| Crystal | Symmetry | Case | Method | Remark | Result | experimental value |
|---|---|---|---|---|---|---|
| stishovite (SiO2) | P42/mnm | +3% uniaxial strain along [100] | GGA-PBEsol | - | static εr 11.3 | unstrained SiO2 (amorphous, fused silica): static permittivity = 3.78 |
| Sr2MnFeO6 | P4/mmm | - | SevenNet-l3i5 (machine-learned potential) | - | Hill-averaged shear modulus GH 63.49 GPa; E_Hill 159.7 GPa; C11 173.1 GPa; C12 64.93 GPa; C13 84.17 GPa; C33 176.5 GPa | - |
| SrHfO3 | P4/mbm | - | r²SCAN | - | mass per unit volume 7.656 g/cm3; mean nearest-neighbor separation 2.181 Å; lattice constant a 5.739 Å; lattice parameter c 4.137 Å; minimum nearest-neighbour distance for Hf 2.067 Å | SrHfO3 (orthorhombic perovskite, Pnma): density = 7.6 g/cm³ |
| Sn3GeSi | R3m | -3% biaxial strain in (0001), no Poisson relaxation | GGA-PBE | doubtful | energy difference ΔE with respect to the unstrained lattice 21.37 meV per atom | - |
| Ta2O5 | Cmmm | +2.25% biaxial strain in the (001) plane, other dimensions held | GGA-PBE | - | calculated VBM–CBM gap 2.10 eV | unstrained Ta2O5 (phase not stated): band gap = 4.0 eV |
| RbGeBr2I | P4/mmm | at 2 GPa | GGA-PBE | - | V/N 34.0 Å3/atom | - |
| Mg2LaTe3F | P-6m2 | - | GGA-PBEsol | - | CBM effective mass 0.35 m_e | - |
| Ga2Al2N3As | P3m1 | uniaxial strain ε = -2% along [11-20] | GGA-PBE | - | density of states N(E) averaged over approximately EF ± 0.2 eV 0.177 states/eV per atom; energy difference ΔE with respect to the unstrained lattice 2.778 meV per atom; applied uniaxial stress (σ > 0 for tension) -2.963 GPa | - |
| PtNi2 | I4/mmm | uniaxial strain ε = +0.8% along [110] | GGA-PBE | - | V/N 12.6 Å3/atom | - |
| CaZnFe4O8 | R3m | uniaxial strain ε = -4.5% along [1-100] | SevenNet-0 (machine-learned potential) | - | V/N 11.6 Å3/atom | - |
| Sr2HfTiO6 | P4/mmm | - | SCAN | doubtful: it includes the strain energy of another functional's geometry | E_form -3.62 eV atom⁻¹ | - |
| L10 NiPt | P4/mmm | ↑↓↑↓ spin stacking of (100) planes | GGA-PBEsol | - | density of states N(E) averaged over approximately EF ± 0.4 eV 1.721 states/eV per atom; highest spin magnetic moment among all atomic sites 0.000 Bohr magnetons; E − E(FM start) 16.56 meV per Ni atom | Ni0.5Pt0.5 (alloy, Fm-3m): ordered moment = 0.28 μB (for Ni, magnetic diffuse neutron scattering) |
| In2PAs | F-43m | - | GGA-PBEsol | - | lattice constant a 11.94 Å; mass per unit volume 5.232 g/cm3; mean nearest-neighbor separation 2.570 Å; shortest center-to-vertex distance in the As coordination polyhedron 2.596 Å; distance from As to its farthest first-shell neighbor 2.616 Å | - |
| SnSiO4 | P-421m | - | GGA-PBEsol | - | V/N 9.9 Å3/atom | - |
| LiFeS2 | P-3m1 | - | r²SCAN | - | net magnetic moment μ 0.25 μB per atom | - |
| InGa3Se4 | P3m1 | - | PET-MAD-S 1.6+D3(BJ) (machine-learned potential) | without LO-TO splitting | ω_max(Γ) 298 1/cm | - |
| Al3As2Bi | P3m1 | fixed Al3As2Sb cell | PET-MAD-S 1.6 (machine-learned potential) | - | lowest zone-centre optic mode frequency (negative when imaginary) 45.84 1/cm | - |
| 1T-HfSe2 | - | +1.6% biaxial strain in (0001), no Poisson relaxation | rVV10 | - | calculated lowest direct band-gap energy E_dir 1.292 eV | unstrained HfSe2 (1T, P-3m1): smallest direct gap = 2.02 eV (reflectivity) |
| RbBaInP2 | P-4m2 | - | PET-OMAD-S (machine-learned potential) | - | E_form -0.31 eV atom⁻¹ | - |
| Rb3TaO8 | I-42m | - | DFT-LDA | - | lattice constant a 6.921 Å; lattice parameter c 7.645 Å; mass per unit volume 5.127 g/cm3; mean nearest-neighbor separation 1.834 Å; shortest center-to-vertex distance in the Rb coordination polyhedron 2.713 Å; distance from Rb to its farthest first-shell neighbor 3.229 Å | a = 7.05, c = 8.05 Å (powder, X-ray diffraction) |
| AlCoPtNi | Pmmm | uniaxial strain ε = +2% along [001] | GGA-PBEsol | - | V/N 12.3 Å3/atom | - |
| NbP | P-6m2 | - | PET-OMat-S (machine-learned potential) | - | bulk elastic modulus 184 GPa | NbP (I41md): bulk modulus = 207 GPa (synchrotron XRD in a diamond anvil cell) |
| Ag2In | P63/mmc | - | r²SCAN | - | V/N 19.1 Å3/atom | - |
| Nb3VC2 | P3m1 | strained +3% in shear between [1-100] and [11-20] | MACE-MPA-0 (machine-learned potential) | - | lowest zone-centre optic mode frequency (negative when imaginary) 60.38 1/cm | - |